First-principles data

We ran DFT (PBEsol) on cuprite copper(I) oxide and found that its atomic volume is 12.6 Å^3/atom. Measurements on it find a volume of 12.96 Å³/atom (diffraction).